Calculated properties

* GaInN2 (Pmn21), Pm order with 50% unlike pairs: HSE06@PBE calculated Eg 1.60 eV [experiment: In0.5Ga0.5N (alloy, wurtzite, P63mc): band gap 1.75 eV (film, 295 K, optical absorption)]
* Ga₃AlN₃P (P3m1): LDA calculated Eg 0.00 eV
* Al₃GaSb₄ (P-43m): PBEsol calculated Eg 0.42 eV
* HgBiO₂ (P4mm): PBE calculated Eg 0.00 eV
* Zr₂TiGeO₈ (Cm): LAK calculated Eg 3.76 eV
* GaAlN2 (P3m1): GLLB-SC calculated Eg 4.55 eV
* HAlO₂ (Pmn2₁): PBEsol+D3 calculated Eg 5.78 eV
* Al6S7 (P21/m): PBE (remark: doubtful: the gap is so narrow that the bands may be crossed or inverted) calculated Eg 0.05 eV
* Mg₄ZnO₅ (I4/m): HSE06@PBE calculated Eg 4.98 eV
* ZrTiGe₂ (Pmmn), pressurized to 3 GPa: r2SCAN calculated Eg 0.00 eV
* GeSi₇ (Cm): HSE06 calculated Eg 1.11 eV
* Co4AgCu3 (I4/mmm), +1.6% uniaxial strain along [001]: PBE calculated Eg 0.00 eV
* AuSbO₂ (R-3m): HSE06 calculated Eg 0.00 eV
* Cs₂PbO₃ (Cmc2₁), ε_[001] = +1%, uniaxial: AM05 calculated Eg 1.35 eV
* BaCaTi₂O₆ (P4/mmm), +4.5% [110]/[001] shear strain: PBEsol calculated Eg 1.70 eV
* high-temperature clinoenstatite (magnesium metasilicate): HSE06@PBE calculated Eg 6.30 eV [experiment: MgSiO3 (enstatite, Pbca): band gap 8.8 eV (300 K, normal-incidence specular reflectance)]